PBEsol gives inverse perovskite Sc3InC a density of 4.750 g/cm³, a mean distance to the nearest neighbour of 2.440 Å, a lattice constant a of 4.506 Å and a mean distance from the C site to its 6 nearest neighbours of 2.253 Å. As measured, it has a = 4.54 Å (powder).
LAK gives Sr2FeBiO6 (Fm-3m, No. 225) (remark: not the ground state) a magnetic moment of 0.5 μB/atom.
PBE gives PtIn2 (Fm-3m, No. 225) a lattice constant a of 6.460 Å, a density of 10.46 g/cm³ and a mean distance to the nearest neighbour of 2.797 Å. When it is measured, a = 6.37 Å (polycrystal, Guinier powder XRD) and the density is 10.94 g/cm³ (damiaoite, given as specific gravity).
TPSS predicts that Ti3NbSi4 (Pmmm, No. 47) has a calculated band gap of 0.0 eV.
AM05 predicts that TaWMoRu (F-43m) (+3% biaxial strain in the (001) plane) has a density of states within about 0.2 eV of the Fermi level of 0.822 states/eV per atom, a mean Fermi velocity of 3.618 10⁵ m/s, an energy relative to the unstrained cell of 41.16 meV/atom and a mean in-plane stress, positive in tension of 13.85 GPa.
PET-OMat-S (machine-learned potential) predicts that KBiHf2O6 (P4/mmm) has a volume of 14 Å³/atom.
PET-OMAD-S (machine-learned potential) gives TiTaSi2 (Pmm2, No. 25) (remark: doubtful: it relaxed to a cell whose proportions differ from the given one's by over 8%) a volume of 15 Å³/atom.
PBE predicts that Zr3TiSi4 (Pm, No. 6) has a density of states within about 0.2 eV of the Fermi level of 0.283 states/eV per atom.